{"compound": "TaCo6Ga5", "space_group": "Cmmm", "method": "r2SCAN", "net magnetization [μ_B/atom]": 0.00}
{"compound": "Hf2Ni3Rh3", "space_group": "Pmmm, No. 47", "method": "r2SCAN", "net magnetization [μ_B/atom]": 0.23}
{"compound": "KEuCu2F8", "space_group": "I422, No. 97", "method": "r2SCAN+U", "net magnetization [μ_B/atom]": 0.67}
{"compound": "Na3CuF7", "space_group": "Cm, No. 8", "method": "r2SCAN", "net magnetization [μ_B/atom]": 0.00}
{"compound": "CsNaNpI6", "space_group": "P-31c, No. 163", "method": "r2SCAN+U", "net magnetization [μ_B/atom]": 0.00}
{"compound": "CaCo2O2(PO4)2", "space_group": "Fddd, No. 70", "method": "r2SCAN+U", "net magnetization [μ_B/atom]": 0.36}
{"compound": "FePt2Cd", "space_group": "P4/mmm, No. 123", "method": "r2SCAN", "net magnetization [μ_B/atom]": 0.00}
{"compound": "Ba4InO2", "space_group": "Ima2, No. 46", "method": "r2SCAN+rVV10", "net magnetization [μ_B/atom]": 0.00}
{"compound": "Sc12Cu5In", "space_group": "Immm", "method": "r2SCAN", "net magnetization [μ_B/atom]": 0.00}
{"compound": "Sr2CaAlO", "space_group": "P4/mmm", "method": "r2SCAN+rVV10", "net magnetization [μ_B/atom]": 0.00}
{"compound": "Na3Cd2HfO6", "space_group": "C2/m, No. 12", "method": "r2SCAN", "net magnetization [μ_B/atom]": 0.08}
{"compound": "Bi2MnBr8", "space_group": "C2/m, No. 12", "method": "r2SCAN+U+rVV10", "net magnetization [μ_B/atom]": 0.45}
{"compound": "CoPd", "space_group": "Pmma, No. 51", "method": "r2SCAN", "net magnetization [μ_B/atom]": 1.21, "measured": "CoPd (alloy, Fm-3m): saturation moment per atom 1.165 μB (magnetic induction)"}
{"compound": "Fe19Si12O48", "space_group": "P-1, No. 2", "method": "r2SCAN+U", "net magnetization [μ_B/atom]": 0.03}
{"compound": "La2CrN3", "space_group": "C2/c, No. 15", "method": "r2SCAN", "net magnetization [μ_B/atom]": 0.00}
{"compound": "Na4U3HfN8", "space_group": "R-3m, No. 166", "method": "r2SCAN", "net magnetization [μ_B/atom]": 0.00}
{"compound": "VCo2Cu", "space_group": "Fm-3m, No. 225", "method": "r2SCAN", "net magnetization [μ_B/atom]": 0.00}
{"compound": "Li11Co2O8", "space_group": "Pmm2", "method": "r2SCAN+U", "net magnetization [μ_B/atom]": 0.00}
{"compound": "Ba6AuIn2N", "space_group": "P2_1/c, No. 14", "method": "r2SCAN", "net magnetization [μ_B/atom]": 0.20}
{"compound": "W2Mn5SiB2", "space_group": "P4/mbm, No. 127", "method": "r2SCAN", "net magnetization [μ_B/atom]": 0.00}
{"compound": "Rh2VIn", "space_group": "I4/mmm, No. 139", "method": "r2SCAN", "net magnetization [μ_B/atom]": 0.00}
{"compound": "Pa4PSe2S", "space_group": "P2/m, No. 10", "method": "r2SCAN", "net magnetization [μ_B/atom]": 0.26}
{"compound": "Ba5Co5O13Cl", "space_group": "C2/m, No. 12", "method": "r2SCAN+U", "net magnetization [μ_B/atom]": 0.04}
{"compound": "KGdMgSe3", "space_group": "Cmcm, No. 63", "method": "r2SCAN+rVV10", "net magnetization [μ_B/atom]": 0.00}
{"compound": "Ni9ZnAs2", "space_group": "I4/mmm", "method": "r2SCAN", "net magnetization [μ_B/atom]": 0.00}
{"compound": "Ti2IrAl", "space_group": "F-43m, No. 216", "method": "r2SCAN", "net magnetization [μ_B/atom]": 0.50}
{"compound": "C8H16Au2N8Ni", "space_group": "C2/m", "method": "r2SCAN+rVV10", "net magnetization [μ_B/atom]": 0.06}
{"compound": "Fe2Si3", "space_group": "Pbcn, No. 60", "method": "r2SCAN", "net magnetization [μ_B/atom]": 0.00}
{"compound": "ZrVCr", "space_group": "Imma, No. 74", "method": "r2SCAN", "net magnetization [μ_B/atom]": 0.00}
{"compound": "FeNbSe2", "space_group": "P2_1/c, No. 14", "method": "r2SCAN+rVV10", "net magnetization [μ_B/atom]": 0.00}
{"compound": "CsCuZnF6", "space_group": "P312, No. 149", "method": "r2SCAN", "net magnetization [μ_B/atom]": 0.00}
{"compound": "ScHfAu", "space_group": "P4mm, No. 99", "method": "r2SCAN", "net magnetization [μ_B/atom]": 0.00}